Computed values

Q: What does TPSS give for rutile SnO2 [P42/mnm]?
A: The atomic volume is 12.4 Å^3/atom.
Experimentally, it has a volume of 11.91 Å³/atom (diffraction).